Crystal	Space group	System	Theory	Remark	Result	measured
YSc$_2$InN$_4$ (yttrium scandium indium nitride)	R3m	-	PET-MAD-S 1.6+D3(BJ) (machine-learned potential)	-	shear modulus (Hill average) 124.1 GPa; Young's modulus (Hill average) 303.3 GPa; elastic constant C11 363.2 GPa; elastic constant C12 95.98 GPa; elastic constant C13 85.44 GPa; elastic constant C33 375.3 GPa	-
Cu$_2$O (copper(I) oxide)	Pn$\bar{3}$m	biaxially strained by +4.5% in the (001) plane	GGA-PBE	-	volume 13.4 Å³ per atom	unstrained Cu2O (Pn-3m): volume = 12.97 Å³/atom (diffraction)
RbAlSiO$_4$	P6$_3$	-3% axial strain in the [11$\bar{2}$0] direction	GGA-PBE	-	lattice constant c 8.930 Å; density 3.155 g/cm³; mean distance to the nearest neighbour 1.854 Å; shortest distance from O to its first shell of neighbours 1.635 Å; longest distance from O to its first shell of neighbours 1.762 Å; mean transverse strain 0.565 %	unstrained RbAlSiO4 (Pna21): density = 3.14 g/cm³
BiSb	P63/mmc	-	PET-OMat-S (machine-learned potential)	-	energy relative to the P2/m structure 104.8 meV/atom	-
GaN (gallium(III) nitride)	-	+1.8% [0001]/[11$\bar{2}$0] shear strain	HSE06@PBE	-	calculated smallest direct gap 2.883 eV	unstrained GaN (P63mc): band gap = 3.4 eV (bulk)
SnPtSe4	C2/m	-	PBE+D3(BJ)	-	energy of formation -0.37 eV per atom	-
potassium magnesium trifluoride fluoroperovskite	-	-	GGA-PBE	-	volume 13.2 Å³ per atom	volume = 12.70 Å³/atom (diffraction)
gamma-indium monoselenide	R3m	-	PBE+D3(BJ)	-	shear modulus (Hill average) 14.96 GPa; Young's modulus (Hill average) 37.91 GPa; elastic constant C11 63.98 GPa; elastic constant C12 20.56 GPa; elastic constant C13 13.49 GPa	-
HfGeO$_4$ (hafnium germanate)	Pc	-	SevenNet-l3i5 (machine-learned potential)	-	shear modulus (Hill average) 88.20 GPa; Young's modulus (Hill average) 230.2 GPa; Poisson's ratio (Hill average) 0.305; longitudinal speed of sound in a polycrystal 6.217 km/s; transverse speed of sound in a polycrystal 3.294 km/s; elastic Debye temperature 496.9 K	-
Co$_5$Mo$_3$ intermetallic	R32	at the lattice parameters of W$_5$Mo$_3$	AM05	-	spin polarisation near the Fermi level -10.72 %; largest spin moment on one atom 0.976 μB	-
ScInTiSiO₇	#1	-	GGA-PBEsol	-	energy of formation -2.85 eV per atom	-
ordered Si$_{1.5}$Ge$_{0.5}$C	Cmc2$_1$	-	GFN1-xTB (tight binding)	doubtful: it relaxed to a cell whose proportions differ from the given one's by over 8%	volume 15.5 Å³ per atom	-
CuFeSeTe	R3m	-	GGA-PBE	-	net moment 0.72 μB per atom	-
ordered W$_{0.5}$Mo$_{0.5}$Se$_2$	-	2D form, +3% in-plane biaxial strain	r²SCAN	-	mean distance to the nearest neighbour 2.553 Å; height between the outermost atoms 3.255 Å; shortest distance from Mo to its first shell of neighbours 2.557 Å; longest distance from Mo to its first shell of neighbours 2.565 Å	-
NaCoF4	Cmmm	-1.5% biaxial strain in the (001) plane	GGA-PBE	-	largest spin moment on one atom 3.195 μB	-
Rb5NaSe3	P-62m	-	GGA-PBE	-	mean electron mass 0.27 electron masses	-
PdNb$_2$S$_6$ (palladium niobium sulfide)	-	2D form, +3.6% in-plane biaxial strain	GGA-PBE	-	density of states within about 0.2 eV of the Fermi level 0.118 states/eV per atom; energy relative to the unstrained cell 25.75 meV/atom; mean in-plane stress, positive in tension 3.404 N/m	-
MnAlO$_3$ (manganese aluminum oxide)	P$\bar{1}$	biaxially strained by +1.2% in the (001) plane	GGA-PBE	-	volume 9.8 Å³ per atom	-
1T-tantalum(IV) sulfide	-	-	DFT-LDA	-	density of states within about 0.2 eV of the Fermi level 0.472 states/eV per atom; mean Fermi velocity 5.547 10⁵ m/s	-
Hf$_2$NbN$_3$ (hafnium niobium nitride)	P$\bar{3}$m1	-	optB88-vdW	doubtful: it includes the strain energy of another functional's geometry	energy of formation -1.72 eV per atom	-
ordered Sn$_{0.125}$Si$_{0.875}$	Cm	-	GGA-PBEsol	-	mean distance from the Si site to its 4 nearest neighbours 2.396 Å	-
Pb$_2$ZrNbO$_6$ (lead zirconium niobium oxide)	P4/mmm	+1% axial strain in the [001] direction	GGA-PBEsol	-	density of states within about 0.2 eV of the Fermi level 0.327 states/eV per atom; energy relative to the unstrained cell 1.099 meV/atom; uniaxial stress, positive in tension 2.675 GPa	-
Ta$_3$Nb$_4$VN$_8$ (tantalum niobium vanadium nitride)	Cm	-	SevenNet-l3i5 (machine-learned potential)	-	lowest optical phonon at the zone centre (negative if imaginary) 105.7 cm⁻¹	-
C14 ScFe2	P63/mmc	-	GGA-PBEsol	-	lattice constant a 4.839 Å; lattice constant c 7.941 Å; density 6.462 g/cm³; mean distance to the nearest neighbour 2.550 Å; shortest distance from Sc to its first shell of neighbours 2.838 Å; longest distance from Sc to its first shell of neighbours 2.972 Å	a = 4.974, c = 8.135 Å (300 K, powder XRD)